Simulation summary

ordered GaTe0.75S0.25 in P1 / DFT (LDA) / calculated largest gap near E_F 0.553 eV / calculated gap between the highest occupied and lowest unoccupied levels 0.553 eV
SnSi2Ge3 in Cm, Sb substituting for Sn, 1 in 5 / mBJ / calculated largest gap near E_F 0.704 eV / calculated gap between the highest occupied and lowest unoccupied levels 0.000 eV
HfZrGe2O8 in I-4m2, Al(Ge) (site 1 of 2), 1 in 6 / DFT-PBEsol / calculated largest gap near E_F 4.159 eV / calculated gap between the highest occupied and lowest unoccupied levels 0.000 eV
CoNiTi2O6 in R3, Co(Ti)^0 (site 1 of 2), 40-atom cell / PW91 (remark: not the ground state) / calculated largest gap near E_F 0.230 eV / calculated gap between the highest occupied and lowest unoccupied levels 0.000 eV
Ge3Si5 in Cmm2, neutral Si-on-Ge antisite (next to 1 Ge and 3 Si), 32-atom cell / DFT-PBEsol / calculated largest gap near E_F 0.341 eV / calculated gap between the highest occupied and lowest unoccupied levels 0.341 eV
SiP2 in Pbam / LAK / calculated largest gap near E_F 1.175 eV / calculated gap between the highest occupied and lowest unoccupied levels 1.175 eV; vs lab value: optical gap = 1.89 eV (300 K, optical absorption)
GeSi2N4 in Pm, v(N)^0 (site 4 of 8), 28-atom cell / DFT (LDA) (remark: doubtful) / calculated largest gap near E_F 1.324 eV
ordered GaP0.8As0.2 in I-4, Ge(As), 1 in 4 / DFT-PBE / calculated largest gap near E_F 1.217 eV / calculated gap between the highest occupied and lowest unoccupied levels 0.000 eV; vs lab value: undoped GaP0.8As0.2 (alloy, F-43m): band gap = 2.2 eV (300 K)
ordered Si0.5Ge0.5 in P1, Al(Si) (site 6 of 6), 1 in 24 / mBJ / calculated largest gap near E_F 1.041 eV / calculated gap between the highest occupied and lowest unoccupied levels 0.000 eV; vs lab value: Si0.5Ge0.5 (alloy, amorphous): optical gap = 1.43 eV (film, hydrogenated a-Si,Ge:H, about 50 at.% Ge, magnetron sputtered, Tauc plot)
aluminium vanadate in I-4m2 / DFT-PBE / calculated largest gap near E_F 0.560 eV / calculated gap between the highest occupied and lowest unoccupied levels 0.560 eV
HfTiSi2O8 in I-4m2, Ti(Si)^0 (site 1 of 2), 36-atom cell / DFT-PBEsol / calculated largest gap near E_F 2.627 eV / calculated gap between the highest occupied and lowest unoccupied levels 2.627 eV
Cd2ZnS2Se in P3m1 / PBE0 / calculated largest gap near E_F 2.758 eV / calculated gap between the highest occupied and lowest unoccupied levels 2.758 eV
SrHfO3 in Imma, F substituting for O (4-fold site), 16.7% F / DFT (LDA) / calculated largest gap near E_F 3.795 eV / calculated gap between the highest occupied and lowest unoccupied levels 0.000 eV; vs lab value: undoped SrHfO3 (cubic perovskite, Pm-3m): band gap = 6.1 eV
ordered GeS0.5Se0.5 in Pmn21 / DFT (LDA) / calculated largest gap near E_F 0.432 eV / calculated gap between the highest occupied and lowest unoccupied levels 0.432 eV; vs lab value: GeS0.5Se0.5 (alloy, Pnma): band gap = 1.28 eV (optical absorption)
beta-silicon nitride / HSE06@PBE / calculated largest gap near E_F 5.731 eV / calculated gap between the highest occupied and lowest unoccupied levels 5.731 eV; vs lab value: Si3N4 (amorphous): band gap = 5.0 eV (298 K)
ordered Ge0.25Si0.75 in P-6m2 / DFT (LDA) / calculated largest gap near E_F 0.261 eV / calculated gap between the highest occupied and lowest unoccupied levels 0.261 eV